Experimentally, NbCl5 (C2/m) has a volume of 26.79 Å³/atom (diffraction). When hexagonal NbCl₅ (niobium pentachloride) (space group P6₃/mmc) is calculated with r2SCAN+D3(BJ) (remark: doubtful: two programs disagree under rev-vdW-DF2), the volume is 30.7 Å^3/atom.
We ran DFT (PBEsol) on Y2Hf2Ni3 (space group R-3m) and found that its volume is 19.5 Å^3/atom.